First-principles data

According to r2SCAN meta-GGA, HfAlCN (P3m1) has a V/N of 12.0 Å3/atom.
At the r2SCAN meta-GGA level, SrTi2O5 (Cmmm) shows a V/N of 11.5 Å3/atom. Measurements on SrTi2O5 (Cmm2) find a volume of 24.65 Å³/atom (diffraction).